First-principles data

Crystal  Space group  System  Theory  Remark  Formation energy from the elements [eV atom⁻¹]  measured
C8H7CoN3O2S2  P-1, No. 2  -  r²SCAN+rVV10  -  -0.08  -
Si1−xGex (x = 0.373)  Fd-3m, No. 227  random alloy  r2SCAN  -  0.01  -
HfxTi1−xO2 (x = 0.95)  P21/c, No. 14  random alloy  r2SCAN  -  -3.77  -
SrCa3Pt  Pmn21, No. 31  -  r²SCAN+rVV10  -  -0.45  -
ordered Ta0.5Nb0.5C  R-3m, No. 166  -  r2SCAN  -  -0.67  -
TaxHf1−xAl3 (x = 0.5)  I4/mmm, No. 139  random alloy  r2SCAN  -  -0.40  -
Gd2Sn0.5Ru1.5O7  Fd-3m, No. 227  random alloy  r2SCAN  -  -2.49  -
cubic TiS2  -  -  r2SCAN  -  -1.48  TiS2 (P-3m1): formation enthalpy -407 kJ/mol, or -1.406 eV/atom (powder, thermochemical tables of Kubaschewski et al.)
AlxRh1−xP (x = 0.933)  F-43m, No. 216  random alloy  r2SCAN  -  -0.68  -
ScxLa1−xPd3 (x = 0.25)  Pm-3m, No. 221  random alloy  r2SCAN  -  -0.82  -
(InxGa1−x)2O3 (x = 0.75)  R-3c, No. 167  random alloy  r2SCAN  -  -1.86  -
MgNb2O6  P42/mnm, No. 136  -  r2SCAN  -  -2.96  MgNb2O6 (Pbcn): formation enthalpy -2576 kJ/mol (powder, DSC heat of reaction of MgO with Nb2O5)
Pb0.629Cd0.371Te  Fm-3m  random alloy  r²SCAN+rVV10  The semilocal gap was 0.11 eV narrower at other k-points than at the end members' valleys, so the gap is too wide by about that  -0.45  -
BaMg3SiN4  I41/a, No. 88  -  r2SCAN  -  -1.13  -
(YxSc1−x)2O3 (x = 0.25)  Ia-3, No. 206  random alloy  r2SCAN  -  -3.84  -
VAl2.25Pt0.75  I4/mmm  random alloy  r2SCAN  -  -0.46  -